First-principles data

At the DD-r2SCANH with spin-orbit coupling level, YTa₃O₉ in No. 11 shows a calculated energy gap of 5.58 eV.
At the HSE06 level, Cu₂InBSe₄ in No. 82 shows a calculated energy gap of 1.71 eV.
At the HSE06 level, Ca(OH)2 in P-3m1 shows a calculated energy gap of 6.04 eV.
According to DD-r2SCANH, ScAlO3 perovskite in Pnma has a calculated energy gap of 7.66 eV.
At the HSE06 level, ScTe5 in P-1 shows a calculated energy gap of 0.88 eV.
According to DD-r2SCANH with spin-orbit coupling, InGaP2S8 in P222 has a calculated energy gap of 4.57 eV.
According to r2SCAN+rVV10, ordered NaAlTe₁.₅S₀.₅ in No. 5 has a calculated energy gap of 2.88 eV.
At the HSE06 level, ZnInAsTe in No. 160 shows a calculated energy gap of 0.94 eV.
According to r2SCAN, La₃Sb₅O₁₂ in No. 217 has a calculated energy gap of 3.65 eV.
At the HSE06 level, BaWN₃ in No. 14 shows a calculated energy gap of 2.27 eV.
According to r2SCAN+U, Al₄V₂O₉ in No. 165 has a calculated energy gap of 1.47 eV.
When ZrO2 (P21/c) is measured, the band gap is 5.5 eV. At the HSE06 level, monoclinic ZrO₂ shows a calculated energy gap of 5.21 eV.
At the HSE06 level, Li2TiF6 in P42/mnm shows a calculated energy gap of 6.90 eV.
According to DD-RSH-CAM with spin-orbit coupling, NbO(AsO₄) in No. 85 has a calculated energy gap of 6.33 eV.
At the DD-r2SCANH with spin-orbit coupling level, NaYSe₂ in No. 166 shows a calculated energy gap of 3.18 eV.
At the HSE06 level, PbTi2O5 in Pmmn shows a calculated energy gap of 3.76 eV.
Measurements on BaS3 (P-421m) find a band gap of 2.6 eV (film, 295 K, optical transmission). At the HSE06 level, BaS₃ in No. 113 shows a calculated energy gap of 2.48 eV.
At the r2SCAN level, KLa₂NbO₆ in No. 12 shows a calculated energy gap of 4.22 eV.
At the HSE06 level, Mg8V5O16 in P1 shows a calculated energy gap of 1.37 eV.
According to HSE06, ordered Ta₁.₅Nb₀.₅S₃ in No. 182 has a calculated energy gap of 0.43 eV.
At the DD-r2SCANH with spin-orbit coupling level, LiYTe₂ in No. 166 shows a calculated energy gap of 1.71 eV.
According to r2SCAN+rVV10, Sb₄As₂Se₃ in No. 164 has a calculated energy gap of 0.00 eV.
At the HSE06 with spin-orbit coupling level, BaC₄O₄ in No. 140 shows a calculated energy gap of 4.15 eV.
According to r2SCAN, Sc2Rh6B in Fm-3m has a calculated energy gap of 0.00 eV.